Simulation summary

Compound  Symmetry  System  Theory  Remark  Formation energy [eV/atom]  experiment
SiMo4Ge7  Pm  -  rev-vdW-DF2  -  -0.15  -
PbSnSe2Te  -  free-standing 2D crystal  optB86b-vdW  doubtful: it includes the strain energy of another functional's geometry  -0.20  -
InAl2Sb3  No. 8  Cm ordered phase, 44% dissimilar pairs  vdW-DF  doubtful: it includes the strain energy of another functional's geometry  -0.23  -
Ga6Se7  No. 11  -  DFT (PBEsol)  -  -0.45  -
ordered Hf0.5Ti0.5O2  No. 115  -  MACE-MPA-0+D3(BJ) (machine-learned potential)  -  -3.39  HfTiO4 (orthorhombic alpha-PbO2 type, disordered, Pbcn): formation enthalpy = -2034 kJ/mol (powder, 298 K, oxide-melt solution calorimetry with tabulated oxide enthalpies)
HfTiTaN3  No. 164  P-3m1 ordered phase, 0% dissimilar pairs  DFT (LDA)  -  -1.83  -
InGaSbAs  No. 160  -  PET-OMat-S (machine-learned potential)  -  -0.15  -
YTaO4 (yttrium tantalate)  No. 4  -  DFT (PBEsol)  -  -3.31  YTaO4 (M' monoclinic, P2/c): formation enthalpy = -2067 kJ/mol (powder, 298 K, oxide melt solution calorimetry with literature oxide enthalpies)
MgLaInO4  No. 107  -  TPSS  doubtful: it includes the strain energy of another functional's geometry  -2.39  -
BaAl2HfO6  No. 155  -  DFT (PBE)  doubtful: it includes the strain energy of another functional's geometry  -2.85  -
SrZn2N2  P-3m1  -  DFT (PBEsol)  -  -0.39  -
Zr2Si4C5  No. 166  -  DFT (r2SCAN)  doubtful: it includes the strain energy of another functional's geometry  -0.26  -
GeBiInTe4  No. 3  -  DFT (r2SCAN)  doubtful: it includes the strain energy of another functional's geometry  -0.16  -
Ga3Al4NAs6  No. 160  -  PET-OMAD-S+D3(BJ) (machine-learned potential)  -  -0.27  -
HfSnS4  No. 156  -  PBE+D3(BJ)  -  -1.11  -
ordered Ta0.5Nb0.5C  No. 166  -  DFT (PBE)  -  -0.64  -